- Ba₂AgSb (Fm-3m, #225), +1.5% biaxial strain in the (001) plane: SevenNet-l3i5 (machine-learned potential) mean atomic volume 38.0 Å^3/atom
- CdZnO2 (P3m1): PBEsol mean atomic volume 13.8 Å^3/atom
- La₂TiFeO₆ (P4/mmm, #123): PET-OMat-S (machine-learned potential) mean atomic volume 12.2 Å^3/atom
- manganese metastannate (R3c, #161), at 2.5 GPa: PBEsol mean atomic volume 11.6 Å^3/atom [expt.: MnSnO3 (R-3) at ambient pressure: volume 12.02 Å³/atom (diffraction)]